DFT results

In1 Pa2 Rh2 (space group P4/mbm, No. 127); r2SCAN; density 12.35 g/cm³; cohesive energy 6.00 eV/atom; states at Fermi level 1.143 per eV per atom
Br2 Cs1 (space group I4/mmm, No. 139); r2SCAN+rVV10; formation energy -1.4 eV/atom
defect chalcopyrite cadmium indium telluride (space group I-4, No. 82); r2SCAN+rVV10; density 5.73 g/cm³; energy above competing phases -18 meV/atom; cohesive energy 2.85 eV/atom; vs expt.: density 5.9 g/cm³ (defect chalcopyrite)
As2 Cl6 O1 (space group Cm, No. 8); r2SCAN+rVV10; net magnetic moment 0.0 μB/atom
As1 Au1 F8 (space group P-1, No. 2); r2SCAN+D4; formation energy -1.8 eV/atom
rock-salt cobalt(II) oxide; r2SCANh; formation energy -1.4 eV/atom; vs expt.: formation enthalpy -56.9 kcal/mol, or -1.23 eV/atom (298 K)
AgBiHf2O6 (space group Pmn21); r2SCAN; formation energy -2.6 eV/atom
O5 Y2 Zr1 (space group C2/c, No. 15); r2SCAN; calculated band gap 4.8 eV
Nb7Sb (space group Im-3m); PBE; net magnetic moment 0.0 μB/atom
Ag2HgGeTe4 (space group I-4); r2SCAN; density 6.41 g/cm³; cohesive energy 2.52 eV/atom
MgTe (space group P42/mnm); HSEsol; formation energy -1.0 eV/atom; vs expt.: MgTe (wurtzite, P63mc): formation enthalpy -209.3 kJ/mol (298 K)
MnVO4 (space group C2/c); PBE; volume 13 Å³/atom
Cu6 La1 Si2 (space group Cmcm, No. 63), spin-restricted; r2SCAN; calculated band gap 0.0 eV
K1 Nb1 O6 Pb1 Tc1 (space group P4/nmm, No. 129); r2SCAN; net magnetic moment 0.0 μB/atom
Li3 Na2 S10 Ta5 (space group R3m, No. 160); r2SCAN; net magnetic moment 0.0 μB/atom
F9 H3 Li1 P1 (space group R3, No. 146); r2SCAN; volume 11 Å³/atom
La3 N7 W2 (space group Fmm2, No. 42); r2SCAN; volume 14 Å³/atom
neodymium oxysulfide (space group P-3m1, No. 164); r2SCAN; formation energy -3.4 eV/atom; vs expt.: formation enthalpy -1734 kJ/mol, or -3.594 eV/atom (powder, average of compiled experimental values)
rhombohedral silver bismuth selenide; r2SCAN+rVV10; formation energy -0.3 eV/atom; vs expt.: AgBiSe2 (P-3m1): formation enthalpy -94.1 kJ/mol (298 K, EMF)
layered lithium niobite; r2SCANh; calculated least direct gap 2.40 eV; density 5.79 g/cm³; energy above competing phases -122 meV/atom
Cs2 F6 Sc1 Tl1 (space group I4/m, No. 87), gap: HSE06, wavelength: 589, thickness: 500; r2SCAN with independent particles and HSE06's gap, at long wavelengths; long-wave refractive index by independent particles 1.61; long-wave birefringence by independent particles 0.001
hafnium monosilicide (space group Pm-3m, No. 221); r2SCAN; density 9.79 g/cm³; cohesive energy 5.71 eV/atom; states at Fermi level 1.19 per eV per atom; vs expt.: HfSi (Pnma): density 10.28 g/cm³ (X-ray)
ordered Mg0.5Zn0.5Se (space group I-42d, No. 122); r2SCANh; net magnetic moment 0.0 μB/atom
Li1 Ni3 O6 (space group R3, No. 146); r2SCAN; largest atomic moment 0.70 μB; magnetisation 0.14 T; size of the spin polarisation at Fermi level 100 %; lead of parallel spins over the best other order 45 meV per magnetic atom
CuPt-ordered GaSb0.5As0.5; r2SCAN+rVV10; formation energy -0.3 eV/atom
V2CN (space group P63/mmc); r2SCAN; formation energy -0.8 eV/atom
As3 Cr5 (space group Pnma, No. 62), compare: mixture; LDA against the same mixture; energy in LDA above the mixture of its competing phases 94 meV per atom
Fe1 Mn1 O5 P1 (space group C2/c, No. 15); r2SCAN+U; calculated band gap 0.3 eV
Ba2 Be1 H6 (space group C2, No. 5); r2SCAN; formation energy -0.5 eV/atom
Be2 Re3 Si1 W3 (space group P-62m, No. 189); r2SCAN; density 16.05 g/cm³; cohesive energy 6.64 eV/atom; states at Fermi level 0.451 per eV per atom
K1 Na1 Pd2 S4 (space group C2/m, No. 12); r2SCAN+rVV10; density 4.04 g/cm³; cohesive energy 3.67 eV/atom
Lu5Pt3 (space group P63/mcm); r2SCAN; formation energy -1.1 eV/atom